DFT results

DFT (r2SCAN) run on triclinic Ca2AgN (space group #2) finished: energy of formation = -0.7 eV/atom
DFT (r2SCAN) run on tetragonal lead(II) chromate (space group #88) finished: volume = 14 Å³/atom; vs lab value: PbCrO4 (P21/c): volume = 14.62 Å³/atom (diffraction)
DFT (r2SCAN) run on orthorhombic MgCd2S3 (space group #36), (110) face finished: surface energy = 0.5 J/m2
r2SCAN+rVV10 run on monoclinic Mo5Si3Te3Se7S6 (space group #6) finished: net moment = 0.0 μB/atom
Meep, on r2SCAN run on orthorhombic Y3C (space group #71) finished: wire-grid extinction ratio at 248 nm = 12.9 dB, wire-grid transmittance at 248 nm = 40 %
DFT (r2SCAN) run on monoclinic Pt3GeO8 (space group #10), temperature: 300 finished: lattice thermal conductivity along c at 300 K by the Boltzmann equation in r2SCAN = 37.18 W/(m K)
Boltzmann equation in r2SCAN run on tetragonal Ag2MgSiTe4 (space group #82), temperature: 300 finished: mean lattice thermal conductivity at 300 K by the Boltzmann equation in r2SCAN = 0.99 W/(m K), lattice thermal conductivity in its worst direction at 300 K by the Boltzmann equation in r2SCAN = 0.98 W/(m K), ratio of the best direction's lattice thermal conductivity to the worst's at 300 K by the Boltzmann equation in r2SCAN = 1.02, mean width of the phonons, as a share of their frequency, in r2SCAN at 300 K = 4.1 %, share of the lattice thermal conductivity that is tunnelling between modes at 300 K by the Boltzmann equation in r2SCAN = 8.65 %
r2SCAN+U run on monoclinic La3Ni2TaO9 (space group #14) finished: shear modulus = 72 GPa, Young's modulus = 188 GPa
DFT (r2SCAN) run on tetragonal GaAlTeO6 (space group #102) finished: net moment = 0.0 μB/atom
Boltzmann equation in the hybrid HSE06 run on orthorhombic Mg5Ge2N6 (space group #51), temperature: 300 finished: mean lattice thermal conductivity in HSE06 at 300 K = 14.0 W/(m K), lattice thermal conductivity in its worst direction at 300 K by the Boltzmann equation in HSE06 = 7.23 W/(m K), ratio of the best direction's lattice thermal conductivity to the worst's at 300 K by the Boltzmann equation in HSE06 = 3.80, mean width of the phonons, as a share of their frequency, at 300 K by the Boltzmann equation in HSE06 = 0.94 %, share of the lattice thermal conductivity that is tunnelling between modes at 300 K by the Boltzmann equation in HSE06 = 4.08 %
optB86b-vdW run on r-boron nitride finished: net moment = 0.0 μB/atom
r2SCAN+rVV10 run on monoclinic InPb3Bi (space group #8) finished: energy of formation = 0.0 eV/atom
Meep, on r2SCAN run on tungsten aluminium boride MAB phase, gap: HSE06, wavelength: 365, period: 100, width: 30, height: 180 finished: wire-grid extinction ratio at 365 nm = 62.5 dB, wire-grid transmittance at 365 nm = 51 %
r2SCAN+rVV10 run on tetragonal Tl2GeTe5 (space group #140) (remark: without spin-orbit coupling) finished: calculated band gap = 0.0 eV; vs lab value: Tl2GeTe5 (P4/mbm): band gap = 0.17 eV (Seebeck curve shape)
DFT (r2SCAN) run on Ti6Os5Cd (space group P4/mmm) (remark: the magnetic order is undecided) finished: largest atomic moment = 0.28 μB, magnetisation = 0.00 T, size of the spin polarisation at Fermi level = 0.00 %, lead of parallel spins over the best other order = -2 meV per magnetic atom
r2SCAN+U run on Sr4CrTiV2O12 (space group Cmmm) finished: calculated band gap = 0.8 eV
DFT (r2SCAN) run on orthorhombic Cr3Al2Ge4 (space group #59), (001) face finished: work function = 4.8 eV
DFT (r2SCAN) run on cubic CaFeH3 (space group #221) finished: volume = 9 Å³/atom
DFT (r2SCAN) run on monoclinic LiSc5Zr3N9 (space group #8) finished: energy of formation = -2.0 eV/atom
DFT (r2SCAN) run on Sc3VB8 (space group P6/mmm) finished: shear modulus = 218 GPa, Young's modulus = 482 GPa
DFT (r2SCAN) run on rhombohedral Ni2Be3Si (space group #166) finished: density = 4.98 g/cm³, cohesive energy = 4.58 eV/atom, states at Fermi level = 0.335 per eV per atom
r2SCAN+rVV10 run on orthorhombic LiSi3As3 (space group #55) finished: volume = 23 Å³/atom
r2SCAN, of the electrons alone, at long wavelengths run on monoclinic BaBi2O4 (space group #12) finished: birefringence = 0.216, refractive index = 2.166
DFT (r2SCAN) run on cubic Sr2AuSb (space group #225) finished: energy of formation = -1.1 eV/atom
DFT (r2SCAN) run on MgGe3P2 (space group I-4m2), (116) surface finished: ionization energy = 5.0 eV
r2SCANh run on orthorhombic Li2ZnTiO4 (space group #31) finished: calculated least direct gap = 5.88 eV, density = 3.61 g/cm³, energy above competing phases = 30 meV/atom
r2SCAN's bands fitted to HSE06's (with spin-orbit coupling) run on rhombohedral ordered Mg0.375Cd0.625Se2 (space group #148), temperature: 600, bands: hse06, carriers: holes, doping: 19 finished: band gap of the bands used, in HSE06 with spin-orbit coupling = 1.83 eV
r2SCAN+rVV10 run on rhombohedral ordered K0.5Na0.5Cl (space group #166), (10-14) face finished: ionization energy = 6.7 eV
DFT (r2SCAN) run on rhombohedral Rb2Mo3O9(SeO3) (space group #160) finished: density = 4.39 g/cm³, energy above competing phases = 142 meV/atom, cohesive energy = 4.90 eV/atom
DFT (r2SCAN) run on thortveitite (scandium pyrosilicate), (110) face finished: ionization energy = 7.5 eV
DFT (r2SCAN) run on orthorhombic DyTaN2 (space group #62) finished: energy of formation = -1.7 eV/atom
DFT (r2SCAN) run on HoYRu2B4 (space group Pmc21) (remark: 4f moments left out) finished: net moment = 0.0 μB/atom